compound; symmetry; case; experiment; method; result
Al3IrPt4; #156; -; -; DFT (PBEsol); "density 15.03 g cm⁻³; average nearest-neighbour interatomic distance 2.547 Å; a-axis length 2.853 Å; c-axis lattice parameter 16.52 Å; avg. NN distance at the Ir site (12 neighbors) 2.773 Å"
CHf2N2Ti; #6; -; -; DFT (PBEsol); "density 11.21 g cm⁻³; average nearest-neighbour interatomic distance 2.200 Å; a-axis length 5.464 Å; lattice constant b 3.141 Å; c-axis lattice parameter 7.680 Å; interaxial angle β in the conventional cell 90.40 °"
orthorhombic lanthanum tantalate; -; -; a = 3.931, b = 14.793, c = 5.618 Å (diffraction, on the paper's own axes); DFT (PBE); "density 7.557 g cm⁻³; average nearest-neighbour interatomic distance 2.040 Å; a-axis length 3.972 Å; lattice constant b 14.99 Å; c-axis lattice parameter 5.665 Å; avg. NN distance at the La site (7 neighbors) 2.538 Å"
chalcopyrite lithium indium telluride; -; -; density = 4.87 g/cm³ (tetragonal), a = 6.418, c = 12.498 Å (chalcopyrite); DFT (PBE); "density 4.593 g cm⁻³; average nearest-neighbour interatomic distance 2.793 Å; a-axis length 6.525 Å; c-axis lattice parameter 12.81 Å; avg. NN distance at the Li site (4 neighbors) 2.778 Å"
CuSbSeTe; P3m1; -; -; DFT (PBE); "density 6.236 g cm⁻³; average nearest-neighbour interatomic distance 2.643 Å; a-axis length 4.183 Å; c-axis lattice parameter 6.886 Å; avg. NN distance at the Cu site (8 neighbors) 3.066 Å"
Ge2Sn; P-3m1; -; -; DFT (PBE); "density 5.208 g cm⁻³; average nearest-neighbour interatomic distance 2.591 Å; a-axis length 4.270 Å; c-axis lattice parameter 10.66 Å; avg. NN distance at the Sn site (4 neighbors) 2.747 Å"
ferrite (iron); -; -; density = 7.874 g/cm³ (alpha), a = 2.866 Å (bcc, 293 K, high-purity iron); DFT (PBE); "density 8.186 g cm⁻³; average nearest-neighbour interatomic distance 2.451 Å; a-axis length 2.830 Å; avg. NN distance at the Fe site (8 neighbors) 2.451 Å"
molybdenum monoarsenide (MoAs); #109; -; -; r2SCAN meta-GGA; "density 8.748 g cm⁻³; average nearest-neighbour interatomic distance 2.551 Å; a-axis length 3.345 Å; c-axis lattice parameter 11.59 Å; avg. NN distance at the Mo site (6 neighbors) 2.555 Å"
Cr2N7Ti5; #12; C2/m ordered phase, 33% dissimilar pairs; -; DFT (PBEsol); "density 5.787 g cm⁻³; average nearest-neighbour interatomic distance 2.042 Å; a-axis length 9.787 Å; lattice constant b 2.959 Å; c-axis lattice parameter 8.800 Å; interaxial angle β in the conventional cell 96.36 °"
vacancy-ordered double perovskite cesium hexachlorotitanate; -; -; density = 3.28 g/cm³ (298 K), a = 10.24 Å (K2PtCl6 type (J1_1)); DFT (PBEsol); "density 3.315 g cm⁻³; average nearest-neighbour interatomic distance 2.621 Å; a-axis length 10.18 Å; avg. NN distance at the Cs site (12 neighbors) 3.605 Å"
VMoSe3Te; P3m1; -; -; PBE+D3(BJ); "density 6.889 g cm⁻³; average nearest-neighbour interatomic distance 2.537 Å; a-axis length 3.342 Å; c-axis lattice parameter 25.49 Å; avg. NN distance at the V site (6 neighbors) 2.531 Å"
CsCl-type RuTa; -; -; "a = 3.187 Å (diffraction); RuTa (L1_0, P4/mmm): density = 14.83 g/cm³"; DFT (PBEsol); "density 15.12 g cm⁻³; average nearest-neighbour interatomic distance 2.720 Å; a-axis length 3.141 Å; avg. NN distance at the Ta site (8 neighbors) 2.720 Å"
HfO6PbSnZr; #44; -; -; DFT (PBEsol); "density 8.122 g cm⁻³; average nearest-neighbour interatomic distance 2.111 Å; a-axis length 5.778 Å; lattice constant b 5.792 Å; c-axis lattice parameter 8.450 Å; avg. NN distance at the Hf site (5 neighbors) 2.043 Å"
Ag2IBr; Amm2; -; -; DFT (PBEsol); "density 6.689 g cm⁻³; average nearest-neighbour interatomic distance 2.778 Å; a-axis length 4.000 Å; lattice constant b 3.850 Å; c-axis lattice parameter 13.62 Å; avg. NN distance at the I site (6 neighbors) 2.960 Å"
Ba3Bi3La2; #115; -; -; DFT (PBE); "density 6.576 g cm⁻³; average nearest-neighbour interatomic distance 3.508 Å; a-axis length 4.866 Å; c-axis lattice parameter 14.04 Å; average distance from the La site to its first coordination shell 3.456 Å"
hcp magnesium; -; -; density = 1.74 g/cm³ (hex), a = 3.209, c = 5.213 Å (hcp, 293 K); DFT (PBEsol); "density 1.795 g cm⁻³; average nearest-neighbour interatomic distance 3.145 Å; a-axis length 3.192 Å; c-axis lattice parameter 5.098 Å; avg. NN distance at the Mg site (12 neighbors) 3.168 Å"
Al8S2Se3Te3; #156; -; -; PBE+D3(BJ); "density 3.613 g cm⁻³; average nearest-neighbour interatomic distance 2.496 Å; a-axis length 3.814 Å; c-axis lattice parameter 32.83 Å; avg. NN distance at the Al site (4 neighbors) 2.520 Å"
β-brass (CuZn); Pm-3m; -; density = 8.32 g/cm³ (zhanghengite, calculated from X-ray cell), a = 2.95 Å (β' (β-brass), CsCl type, 298 K); DFT (PBE); "density 8.253 g cm⁻³; average nearest-neighbour interatomic distance 2.564 Å; a-axis length 2.960 Å; avg. NN distance at the Cu site (8 neighbors) 2.564 Å"
α-molybdenum disilicide; -; -; density = 6260 kg/m³ (C11b), a = 3.2, c = 7.88 Å (tetragonal); DFT (PBE); "density 6.196 g cm⁻³; average nearest-neighbour interatomic distance 2.605 Å; a-axis length 3.218 Å; c-axis lattice parameter 7.875 Å; avg. NN distance at the Mo site (10 neighbors) 2.624 Å"
Au5Co3; #99; -; -; DFT (PBE); "density 15.61 g cm⁻³; average nearest-neighbour interatomic distance 2.653 Å; a-axis length 2.841 Å; c-axis lattice parameter 15.31 Å; average distance from the Co site to its first coordination shell 2.713 Å"
Fe2Ni; Cmcm; -; -; DFT (PBE); "density 8.219 g cm⁻³; average nearest-neighbour interatomic distance 2.485 Å; a-axis length 3.575 Å; lattice constant b 11.13 Å; c-axis lattice parameter 3.460 Å"
Sr2ZrPbO6; I4/m; -; -; DFT (PBEsol); "density 6.680 g cm⁻³; average nearest-neighbour interatomic distance 2.183 Å; a-axis length 5.797 Å; c-axis lattice parameter 8.428 Å; smallest separation between any lead atom and another atom 2.151 Å"
Bi5SbSe6; #156; -; -; PBE+D3(BJ); "density 7.913 g cm⁻³; average nearest-neighbour interatomic distance 2.918 Å; a-axis length 4.190 Å; c-axis lattice parameter 22.64 Å; average distance from the Se site to its first coordination shell 2.958 Å"
L10 MnGa; P4/mmm; spins alternating (110) planes; -; DFT (PBEsol); "density 7.911 g cm⁻³; average nearest-neighbour interatomic distance 2.631 Å"